We ran HSEsol on the (11-20) surface of GaAlNP [P3m1] (3.5 Å film) and found that its calculated E$_{gap}$ is 3.31 eV. We ran GLLB-SC on the (11-20) surface of CdZnS2 [R3m] (9.9 Å film) and found that its calculated E$_{gap}$ is 3.42 eV. We ran DFT-PBE on C15 MgCu$_2$ and found that its calculated E$_{gap}$ is 0.00 eV. Experimentally, MgCu2 (Fd-3m) has a band gap of 0 eV (metallic, no gap). When Al$_6$PAs$_5$ [Pm, no. 6] is calculated with DFT-r2SCAN, the calculated E$_{gap}$ is 1.70 eV. When W$_2$AlN [P6$_3$/mmc, no. 194] is calculated with DFT-r2SCAN, the calculated E$_{gap}$ is 0.00 eV. We ran optB88-vdW on a (0001) film of Zr3Al (about 10 Å thick, with Na for the outermost Zr) and found that its calculated E$_{gap}$ is 0.00 eV. We ran DFT-HSE06 on CdMg2ZnS3Se [Cm] and found that its calculated E$_{gap}$ is 3.13 eV. When GeSn3Si2N8 [Pm] is calculated with HSE06@PBE, the calculated E$_{gap}$ is 2.42 eV. We ran DFT-PBE on the (010) surface of Ge5S2Te3 [Cm] (4.0 Å film) and found that its calculated E$_{gap}$ is 1.45 eV. When Mg$_2$AgZn (110) [Fm$\bar{3}$m, no. 225] (11.7 Å thin film) is calculated with DFT-PBE, the calculated E$_{gap}$ is 0.00 eV. We ran HSEsol on w-aluminum nitride (10$\bar{1}$0) (10.8 Å thin film) and found that its calculated E$_{gap}$ is 3.79 eV. When bulk AlN (2H, P63mc) is measured, the band gap is 6.2 eV (direct). We ran DFT (LDA) on ZnSnAsP (010) [Cc, no. 9] (12.2 Å thin film) and found that its calculated E$_{gap}$ is 0.47 eV. When a freestanding sheet of BN (boron nitride) [P$\bar{6}$m2, no. 187] (3L) is calculated with DFT-HSE06, the calculated E$_{gap}$ is 5.77 eV. Experiment gives BN (P-6m2) an optical gap of 5.83 eV (film, 1 layer, UV-vis absorption). When alpha-gallium(III) oxide (0001) [R$\bar{3}$c, no. 167] (4.5 Å thin film) is calculated with HSE06@PBE, the calculated E$_{gap}$ is 4.11 eV. In experiments on bulk Ga2O3 (α, corundum, R-3c), the band gap is 5.1 eV. We ran DFT-r2SCAN on a (110) slab of CeS (cerium monosulfide) (≈10-Å-thick layer) and found that its calculated E$_{gap}$ is 0.00 eV. We ran HSE06@PBE on ST12 germanium and found that its calculated E$_{gap}$ is 0.65 eV.